How well do first-principles methods describe Nd(C4H10O4)Cl3·6H2O (P-1)?

Volume. Calculations give 9.37 Å³/atom with r2SCAN+D4 and 9.26 Å³/atom with r2SCAN+rVV10. Experiment gives 9.65 Å³/atom (293 K, diffraction).